DFT results

Experiment gives GaSe (P63/mmc) at ambient pressure a = 3.749, c = 15.907 Å. Experiment gives GaSe (hexagonal, P63/mmc) at ambient pressure a density of 5.03 g/cm³. We ran PBE+D3(BJ) on beta-GaSe (at a pressure of 1.5 GPa) and found that its lattice constant a is 3.735 Å, its lattice constant c is 15.55 Å, its density is 5.258 g/cm³, its mean distance to the nearest neighbour is 2.444 Å, its shortest distance from Ga to its first shell of neighbours is 2.426 Å and its longest distance from Ga to its first shell of neighbours is 2.461 Å.
When LaTiO3 (Pm-3m) at ambient pressure is measured, a = 3.92 Å (diffraction). When cubic LaTiO$_3$ (at a pressure of 4 GPa) is calculated with GGA-PBEsol, the lattice constant a is 3.882 Å, the density is 6.664 g/cm³, the mean distance to the nearest neighbour is 2.102 Å and the mean distance from the La site to its 12 nearest neighbours is 2.745 Å.
We ran PBE+U on Mg$_2$Co$_2$ZnO$_5$ in P1 and found that its lattice constant a is 4.275 Å, its lattice constant b is 5.233 Å and its lattice constant c is 5.247 Å.
Measurements on unstrained YPtBi (half-Heusler, F-43m) find a = 6.65 Å (powder X-ray diffraction). We ran GGA-PBE on half-Heusler YPtBi ([111] axis strained uniaxially by +1%) and found that its lattice constant a is 6.754 Å, its density is 10.63 g/cm³, its mean distance to the nearest neighbour is 2.919 Å, its shortest distance from Y to its first shell of neighbours is 2.919 Å, its longest distance from Y to its first shell of neighbours is 2.942 Å and its mean transverse strain is -0.300 %.
When LaYGa$_2$O$_6$ in P4/mmm (at a pressure of 4 GPa) is calculated with GGA-PBEsol, the lattice constant a is 3.803 Å, the lattice constant c is 7.599 Å, the density is 6.999 g/cm³, the mean distance to the nearest neighbour is 2.050 Å, the shortest distance from O to its first shell of neighbours is 1.876 Å and the longest distance from O to its first shell of neighbours is 1.924 Å.
When CaNdFeO$_4$ in Cmc2$_1$ is calculated with PBE+U, the lattice constant a is 5.439 Å, the lattice constant b is 12.02 Å and the lattice constant c is 5.621 Å.
When Lu2InGaSe6 in P-6m2 is calculated with GGA-PBEsol, the lattice constant a is 4.338 Å, the lattice constant c is 16.16 Å, the density is 6.356 g/cm³, the mean distance to the nearest neighbour is 2.644 Å, the shortest distance from In to its first shell of neighbours is 2.505 Å and the longest distance from In to its first shell of neighbours is 2.794 Å.
We ran r²SCAN on MgLaLuO$_4$ in I4mm and found that its lattice constant a is 3.815 Å, its lattice constant c is 12.07 Å, its density is 7.602 g/cm³ and its mean distance to the nearest neighbour is 2.054 Å.
When FeIn$_2$O$_4$ in Imma is calculated with PBE+U, the lattice constant a is 6.300 Å, the lattice constant b is 6.503 Å and the lattice constant c is 9.112 Å.
We ran GGA-PBEsol on SnSi$_5$C$_2$Ge$_4$ in Pm (under biaxial strain of -1% in the (001) plane) and found that its lattice constant a is 7.330 Å, its lattice constant b is 3.024 Å, its lattice constant c is 9.458 Å, its density is 4.556 g/cm³, its mean distance to the nearest neighbour is 2.150 Å and its shortest distance from Si to its first shell of neighbours is 1.851 Å.
When SiO$_2$ in Ima2 is calculated with GGA-PBEsol (remark: doubtful), the lattice constant a is 9.986 Å, the lattice constant b is 8.522 Å and the lattice constant c is 5.104 Å.
When Cs$_2$SnGeI$_6$ in P4/m ([001] axis strained uniaxially by -3%) is calculated with GGA-PBE, the lattice constant a is 8.669 Å, the lattice constant c is 6.059 Å, the density is 4.444 g/cm³, the mean distance to the nearest neighbour is 3.226 Å, the shortest distance from Ge to its first shell of neighbours is 3.008 Å and the longest distance from Ge to its first shell of neighbours is 3.029 Å.
When VPtTe4 in P2/m (at 4 GPa) is calculated with GGA-PBEsol, the lattice constant a is 5.483 Å, the lattice constant b is 3.760 Å, the lattice constant c is 6.754 Å, the density is 9.023 g/cm³, the mean distance to the nearest neighbour is 2.656 Å and the shortest distance from Pt to its first shell of neighbours is 2.645 Å.
We ran GGA-PBEsol on Ga3AlN4 in P3m1 and found that its lattice constant a is 3.164 Å, its lattice constant c is 10.28 Å, its density is 5.444 g/cm³ and its mean distance to the nearest neighbour is 1.924 Å.
We ran GGA-PBE on RuV3O8 in Cmmm (-1.5% uniaxial strain along [001]) (remark: doubtful) and found that its lattice constant a is 6.554 Å, its lattice constant b is 6.605 Å, its lattice constant c is 5.559 Å, its density is 5.271 g/cm³, its mean distance to the nearest neighbour is 1.918 Å and its shortest distance from O to its first shell of neighbours is 1.905 Å.
We ran GGA-PBE on RbLiCd$_2$Cl$_6$ in P4/mmm (at a pressure of 3 GPa) and found that its lattice constant a is 5.093 Å, its lattice constant c is 10.17 Å, its density is 3.335 g/cm³, its mean distance to the nearest neighbour is 2.746 Å and its mean distance from the Cd site to its 6 nearest neighbours is 2.547 Å.